Calculations on trigonal elemental selenium (Se) in P3121, no. 152 with r²SCAN+rVV10 yield a GH of 11.19 GPa, a Hill-averaged Young's modulus of 28.41 GPa, an energy difference ΔE with respect to the P3221 phase of 0.00 meV atom⁻¹ and a ν (Hill average) of 0.270. As measured, Se (P3121) has a shear modulus of 6.46 GPa (gray), a Young's modulus of 23.4 GPa (hexagonal, isotropic average from single-crystal elastic constants, ultrasonics) and a Poisson's ratio of 0.27.
With DFT (PBEsol), we obtain for cubic Nb3InN4 in Pm-3m, no. 221 a ΔHf of -0.63 eV per atom.
With PET-MAD-S 1.6 (machine-learned potential), we obtain for MgBe4SSe4 in Imm2 a bulk modulus of 72 GPa.
With DFT (PBEsol), we obtain for orthorhombic HfTiSiGe in Pmmm, no. 47 a minimum optical phonon frequency ω_min at the Γ point (imaginary modes negative) of 48.09 cm⁻¹.
With r2SCAN meta-GGA, we obtain for trigonal ZrNb3Si2C6 in P3m1, no. 156 an atomic volume of 13.3 A^3/atom.
With r²SCAN+rVV10, we obtain for monoclinic CoNi3Ge2Si2 in Pm, no. 6 (uniaxially strained by +0.5% along [001]) an electronic density of states near the Fermi level (within about 0.2 eV) of 0.284 states/eV per atom.
Calculations on tetragonal SrMg2PAs in P4mm, no. 99 with PET-OMAD-S (machine-learned potential) yield a minimum optical phonon frequency ω_min at the Γ point (imaginary modes negative) of 82.61 cm⁻¹.
Calculations on Bh CoPt in P-6m2, no. 187 with DFT (PBEsol) yield an electronic density of states near the Fermi level (within about 0.2 eV) of 0.984 states/eV per atom, a ⟨vF⟩ of 3.718 10⁵ m/s, a spin polarization near the Fermi level of -62.99 % and a max. atomic spin moment ms of 1.879 μ_B. Experiment gives CoPt (CuAuI type, P4/mmm) an ordered moment of 1.6 μB (for Co, atomically ordered).
Calculations on trigonal TaReSe3Te in P3m1, no. 156 (at 6 GPa) with DFT-LDA yield an electronic density of states near the Fermi level (within about 0.2 eV) of 0.874 states/eV per atom.
Calculations on rhombohedral AlInO3 in R3c, no. 161 (lattice fixed to that of ScInO3) with DFT (PBEsol) yield a minimum optical phonon frequency ω_min at the Γ point (imaginary modes negative) of 98.84 cm⁻¹ and a mean high-frequency relative permittivity of 4.628.
With DFT (PBEsol), we obtain for LuFe2 in Fd-3m an atomic volume of 14.5 A^3/atom.
With HSE06 hybrid DFT, we obtain for a two-dimensional structure of Sn3MgO4 (biaxially strained in plane by +1.5%) a calculated direct gap Eg,dir of 3.563 eV.
Calculations on trigonal silver gallate (AgGaO2) in P3m1, no. 156 with DFT (PBE) (remark: doubtful) yield an electronic density of states near the Fermi level (within about 0.2 eV) of 0.200 states/eV per atom.
With r2SCAN meta-GGA, we obtain for D022 titanium trialuminide a single-crystal elastic constant C13 of 50.04 GPa, a single-crystal elastic constant C33 of 236.7 GPa, a single-crystal elastic constant C44 of 104.6 GPa, a ν (Hill average) of 0.172, a longitudinal wave velocity of the polycrystalline aggregate of 8.461 km s⁻¹ and a polycrystalline shear wave velocity of 5.325 km s⁻¹. Experimentally, it has a C13 of 45.5 GPa (tetragonal, single crystal), a C33 of 217.5 GPa (tetragonal, single crystal), a C44 of 92 GPa (tetragonal, single crystal) and a Poisson's ratio of 0.196 (ultrasonic pulse echo).
With PET-OMat-S (machine-learned potential), we obtain for In7P6As in Imm2 a bulk modulus of 56 GPa.
With PBE+D3(BJ), we obtain for tetragonal Sn5MgO6 in P4mm, no. 99 (biaxial ε∥ = +0.8%, (001) plane) a hole effective mass (harmonic mean over directions) of 1.483 m_e, an energy difference ΔE with respect to the unstrained lattice of 1.017 meV atom⁻¹ and a ⟨σ∥⟩ (tension positive) of 1.306 GPa.
With DFT (PBEsol), we obtain for hcp titanium an electronic density of states near the Fermi level (within about 0.2 eV) of 1.067 states/eV per atom, a ⟨vF⟩ of 2.747 10⁵ m/s, a Drude plasma energy ħω_p averaged over directions of 3.929 eV, an in-plane Drude plasma frequency of 3.900 eV, a Drude plasma energy ħω_p along the c axis of 3.989 eV and a product of resistivity and electron mean free path, averaged over directions of 11.41 10⁻¹⁶ Ω m². In experiments on it, the plasma energy is 2.52 eV (Drude fit by eye to infrared optical constants).
With DFT (PBEsol), we obtain for rhombohedral NiPt in R-3m, no. 166 an electronic density of states near the Fermi level (within about 0.2 eV) of 1.559 states/eV per atom, a ⟨vF⟩ of 3.175 10⁵ m/s, a spin polarization near the Fermi level of -69.13 % and a max. atomic spin moment ms of 0.812 μ_B. When Ni0.5Pt0.5 (alloy, Fm-3m) is measured, the ordered moment is 0.28 μB (for Ni, magnetic diffuse neutron scattering).
Calculations on monoclinic GeSi2N4 in Cc, no. 9 (uniaxially strained by +1.6% along [100]) with HSE06@PBE yield a calculated direct gap Eg,dir of 4.835 eV.
With PET-MAD-S 1.6 (machine-learned potential), we obtain for rhombohedral sodium tetrachloroindate (NaInCl4) in R-3m, no. 166 an atomic volume of 24.0 A^3/atom.
Calculations on trigonal CuGeSb2S5 in P3m1, no. 156 (biaxial ε∥ = +0.5%, (0001) plane) with LDA (VWN) yield an electronic density of states near the Fermi level (within about 0.2 eV) of 0.466 states/eV per atom.
With HSE06 hybrid DFT, we obtain for a sheet of PbPS3 (+1% biaxial strain in its plane) a calculated bandgap energy of 2.75 eV.
With DFT (PBE), we obtain for orthorhombic CuGeO2 in Cmc21, no. 36 an atomic volume of 12.3 A^3/atom.
Calculations on hexagonal SiGe in P-6m2, no. 187 (biaxial ε∥ = -0.5%, (10-10) plane) with DFT-LDA yield an atomic volume of 20.4 A^3/atom.
With revTPSS, we obtain for tetragonal Pb2ZrRuO6 in P4/mmm, no. 123 a net spin moment of 0.21 μB per atom.
With GW (G0W0 from LDA), we obtain for muriate of potash (KCl) (at 1 GPa) a calculated direct gap Eg,dir of 8.260 eV. When KCl (NaCl type, Fm-3m) at ambient pressure is measured, the band gap is 8.5 eV.
Calculations on trigonal MgHgZn2O4 in P3m1, no. 156 with PET-OMAD-S (machine-learned potential) yield an atomic volume of 13.0 A^3/atom.
With mBJ, we obtain for tetragonal Sr2PbSnO6 in I4/m, no. 87 a calculated direct gap Eg,dir of 1.878 eV.
With DFT (PBEsol), we obtain for monoclinic W3Ti4MoSi8 in Pm, no. 6 (ε_biax = +1.6% in the (010) plane, all other strains zero) an electronic density of states near the Fermi level (within about 0.4 eV) of 0.650 states/eV per atom, an energy difference ΔE with respect to the unstrained lattice of 10.07 meV atom⁻¹ and a ⟨σ∥⟩ (tension positive) of 6.716 GPa.
With r2SCAN meta-GGA, we obtain for NaMnTi2F11 in C2/m a max. atomic spin moment ms of 4.610 μ_B.
Calculations on MnFeNi2 in Pmmm (+1.6% biaxial strain in the (001) plane) with DFT (PBEsol) (remark: not the ground state) yield an electronic density of states near the Fermi level (within about 0.2 eV) of 1.293 states/eV per atom, a ⟨vF⟩ of 2.253 10⁵ m/s, a spin polarization near the Fermi level of 38.29 %, a max. atomic spin moment ms of 2.321 μ_B, an energy difference ΔE with respect to the unstrained lattice of 7.769 meV atom⁻¹ and a ⟨σ∥⟩ (tension positive) of 6.513 GPa.
With r2SCAN meta-GGA, we obtain for tetragonal HfTa in I41/amd, no. 141 (remark: doubtful: it includes the strain energy of another functional's geometry) a ΔHf of 0.18 eV per atom.